First-principles data

With PBEsol, we obtain for La2FeGe4 [Amm2] a volume of 21.2 Å³/atom.
With r2SCAN, we obtain for Ba2NiRuTe6 [C2] a formation energy of -0.96 eV/atom.
With r2SCAN, harmonic, we obtain for LiMg2Si4N7 [P2_1] a lowest optical phonon at Γ (negative if imaginary) by r2SCAN of 183 cm⁻¹, a highest phonon at Γ without the LO shift by r2SCAN of 1054 cm⁻¹, a lowest phonon among the waves that double the cell (negative if imaginary) by r2SCAN of 95 cm⁻¹, a most imaginary phonon (negative, or 0 if there is none) by r2SCAN of 0 cm⁻¹, a top of the phonon spectrum by r2SCAN of 1125 cm⁻¹ and a mean phonon frequency by r2SCAN of 550 cm⁻¹.
Calculations on Rb2GeIr3O12 [R-3m] with r2SCAN yield a bulk modulus of 129 GPa.
Calculations on Mg4W2O9 [C2/c] with r2SCAN+U yield a shear modulus of 77 GPa and a Young's modulus of 198 GPa.
With HSE06, we obtain for RaBaSiO4 [Pnma] a calculated band gap of 6.16 eV.
With r2SCAN+rVV10, we obtain for Hg2ZnTe3 [Cc] a volume of 32.3 Å³/atom.
Calculations on FeNi3 [P63/mmc] with r2SCAN yield a net magnetic moment of 1.31 μB/atom. Experimentally, FeNi3 (Pm-3m) has a saturation moment per atom of 1.183 μB (magnetic induction).
With r2SCAN+rVV10, we obtain for Ta2Se5 [Pmmn] a formation energy of -0.76 eV/atom.
Calculations on ZnV2OTe2 [I-4m2] with r2SCAN+rVV10 yield a calculated band gap of 0.00 eV.
With r2SCAN+rVV10, we obtain for Y10O10Te3SCl2 [R3m] a volume of 18.4 Å³/atom.
With r2SCAN+rVV10, we obtain for the (101) surface plane of Na3V2Mn2H12 [P-4] a surface energy of 0.77 J/m2.
Calculations on CaGeO3 perovskite [Pnma] with r2SCAN yield a bulk modulus of 199 GPa. As measured, it has a bulk modulus of 194 GPa (GdFeO3-type perovskite, isothermal, from high-pressure compression).
Calculations on the (110) surface of Co2Rh [Pnma] with PBEsol yield a surface energy of 2.77 J/m2.
Calculations on Mg6As [Pmmn] with r2SCAN yield a formation energy of -0.24 eV/atom.
Calculations on Ir2O3F [C2/m] with r2SCAN (remark: the magnetic order is undecided) yield a largest atomic moment of 0.16 μB, a magnetisation of 0.04 T, a size of the spin polarisation at Fermi level of 3 % and a lead of parallel spins over the best other order of 0.0 meV per magnetic atom.
With r2SCAN+rVV10, we obtain for Co2Sb2Se5 [P2_1/m] a calculated band gap of 0.14 eV.
Calculations on the (111) surface plane of U4Co3Ni [P-4m2] with r2SCAN yield a work function of 3.48 eV.
Calculations on Mn2CoSi3 [Pnma] with r2SCAN yield a formation energy of -0.27 eV/atom.
With r2SCAN, we obtain for MoTcP2 [P6_3/mmc] a formation energy of -0.61 eV/atom.
With derived from the RPA on the volume (on r2SCAN's orbitals), we obtain for Li2HfTeO6 [Pnn2] a density by the RPA of 6.17 g/cm³.
Calculations on ZnFeO2 [Pna2_1] with r2SCAN+U yield a shear modulus of 21 GPa and a Young's modulus of 61 GPa.
With r2SCAN, we obtain for Fe2MoO6 [R3m] a net magnetic moment of 0.00 μB/atom.
With HSE06, we obtain for SrGa2Se4 [I422] a calculated band gap of 2.76 eV.